B2Ir5Sc2Zn [P4/mbm], NM calculation by r²SCAN -> E_form -0.85 eV/atom
Cs16IF15 [Fm-3m] by r²SCAN -> volumetric mass density 4.99 g/cm^3, E_compound − E_competing phases 117 meV per atom, crystal binding energy relative to isolated atoms 3.45 eV/atom
As2S2Se [P21/c], interstitial S by the study of a defect in HSE06 (with r2SCAN+rVV10's lattice and size correction) -> E_C − E_D (HSE06) 1.77 eV, deepest defect transition level measured from the nearer of the VBM and CBM (HSE06) 0.07 eV
monocalcium aluminate [P21/m] by r²SCAN -> volume 10.3 Å^3/atom; vs measured: CaAl2O4 (P21/c): volume = 12.76 Å³/atom (diffraction)